DFT results

Formula & Space group & measured & Theory & Remark & Theoretical band gap E$_{g}$ [eV] \\
\hline
CaInI$_{3}$ & Cmcm, no. 63 & - & HSE06 & - & 3.52 \\
Y$_{12}$Si$_{5}$S$_{28}$ & P3, no. 143 & Y6Si2.5S14 (alloy, hexagonal, P63): band gap = 2.4 eV & HSE06 & - & 2.50 \\
SrCa$_{2}$Cu$_{2}$ & Cmc2$_{1}$, no. 36 & - & r²SCAN & - & 0.00 \\
BaBi$_{2}$O$_{4}$ & C2/m, no. 12 & - & HSE06 & - & 3.77 \\
Mg$_{3}$Ga$_{2}$Se$_{6}$ & R3, no. 146 & - & HSE06 & - & 2.38 \\
ordered Sn$_{0.75}$Ge$_{0.25}$O$_{2}$ & Immm, no. 71 & - & DD-r2SCANH with spin-orbit coupling & - & 3.99 \\
Sc$_{2}$TiNi$_{3}$ & Immm, no. 71 & - & r²SCAN & - & 0.00 \\
silver indium tungstate & P2/c, no. 13 & AgInW2O8 (P2/c): band gap = 3.12 eV (nanostructure, UV-vis diffuse reflectance) & HSE06 & - & 3.50 \\
Sr3Sc4O9 & R3 & - & HSE06 & - & 5.40 \\
Er$_{2}$PdAl$_{3}$ & P6$_{3}$/mmc, no. 194 & - & r²SCAN & 4f levels left out & 0.00 \\
Cs$_{2}$AgBiF$_{6}$ & Fm$\bar{3}$m, no. 225 & - & optB86b-vdW & - & 2.67 \\
post-perovskite magnesium metagermanate & Cmcm, no. 63 & MgGeO3 (Pbca): optical gap = 5.68 eV (polycrystal, 295 K, diffuse reflectance) & r2SCAN+rVV10 & - & 3.66 \\